DFT results

formula; symmetry; system; method; remark; volume per atom [Å³ per atom]; experiment
VWPd2; #65; -; HSE06; -; 14; -
RuSn2; #140; +1% (110) biaxial strain; BEEF-vdW; -; 21; unstrained RuSn2 (I4/mcm): volume 19.37 Å³/atom (diffraction)
L12 Fe3Ga; Pm-3m; -; MACE-MPA-0 (machine-learned potential); -; 12; volume 12.45 Å³/atom (diffraction)
strontium dioxide (SrO2); #63; -; optB88-vdW; doubtful: it relaxed to a cell whose proportions differ from the given one's by over 8%; 17; SrO2 (I4/mmm): volume 13.76 Å³/atom (diffraction)
Ba2CrTeO6; #225; -; r²SCAN; -; 14; -
La3As2Se; #12; -; SevenNet-0 (machine-learned potential); -; 29; -
Hg6S5Te; #156; -; PBEsol; -; 27; -
InAlTe2; #12; -; LDA; -; 27; -
TiV2Ru; #216; -; r²SCAN; -; 14; -
IrNi2MgB; #123; -; r²SCAN; -; 12; -
NiPt5Cu4Ga2; C2/m; at 12 GPa; PBEsol; -; 13; -
Rb2HgGeSe4; #121; -; PET-OMAD-S (machine-learned potential); -; 29; -
GeSi6C; #111; -; r²SCAN; -; 17; -
niobium disulphide (NbS2); #166; at 1 GPa; GFN1-xTB (tight binding); -; 16; -
TiCoAgCu; P4mm; at 2 GPa; r²SCAN+rVV10; -; 13; -
FePt5; Cmmm; -; HISS; -; 15; -
BaGeAs2O8; C2/m; +0.5% biaxial strain in the (001) plane; PBEsol; -; 14; -
BaCa3Pd; #221; -; PBEsol; -; 37; -
ScMg6Y; #123; -; PET-MAD-S 1.6 (machine-learned potential); -; 24; -
HfV3Ga2C2; P3m1; -; vdW-DF-cx; -; 13; -
RbBiSTe; #160; -; PET-OMat-S+D3(BJ) (machine-learned potential); -; 33; -
Ca2GaSi; Amm2; -; PET-MAD-S 1.6 (machine-learned potential); -; 25; -
PbZnBr2I2; #12; -; r²SCAN+rVV10; -; 33; -
CaTl2GeSe4; I-42m; -; BEEF-vdW; -; 30; -